Simulation summary

Within TASK, CdAl4P4Te (R3m, #160) (ε_[11-20] = -2%, uniaxial) is found to have a theoretical band gap Eg of 0.77 eV. V4FeW3 (Im-3m) was studied in HISS, where its cell volume per atom equals 13.7 Å^3/atom. YZrAs2 (R-3m, #166) was studied in DFT-PBEsol (remark: without LO-TO splitting), where its maximum zone-center phonon frequency (no LO-TO splitting) equals 240 cm⁻¹. Within DFT (r2SCAN), CrCo2Ni2 (C2/m, #12) (remark: doubtful) is found to have a cell volume per atom of 11.0 Å^3/atom. VNbP2 (P-3m1, #164) was studied in DFT-PBEsol, where its orientationally averaged ρλ figure of merit equals 16.63 10⁻¹⁶ Ω m², its ρ0λ within the basal plane equals 17.05 10⁻¹⁶ Ω m², its out-of-plane (c-axis) ρλ product equals 15.86 10⁻¹⁶ Ω m², its νH equals 0.248, its polycrystalline longitudinal sound velocity equals 7.600 km/s and its transverse sound velocity vt of the polycrystalline aggregate equals 4.401 km/s. Cd3Ge3S2Se2Te2 (Cm, #8) was studied in SG4, where its cell volume per atom equals 22.4 Å^3/atom. GaVO4 (I-4) was studied in BLYP, where its cell volume per atom equals 20.3 Å^3/atom. LuAl3O6 (R3, #146) was studied in WC (remark: doubtful), where its directionally averaged hole effective mass (harmonic mean) equals 2.368 m_e. Within DFT (LDA), Cd2Mg3S3Se2 (R3m, #160) is found to have a theoretical band gap Eg of 1.43 eV. Mg2Cd3Se5 (I-4m2) (-0.5% biaxial strain in the (001) plane) was studied in r²SCAN+rVV10, where its theoretical band gap Eg equals 1.78 eV. Ag2Cu3Al3 (R32, #155) was studied in r²SCAN+SOC, where its N(E) within ~0.2 eV of EF equals 0.298 states/eV per atom. PtAl (P4/nmm, #129) was studied in HSE12s, where its theoretical band gap Eg equals 0.00 eV. In experiments on PtAl (P213), the band gap is 0 eV (a metal, no gap).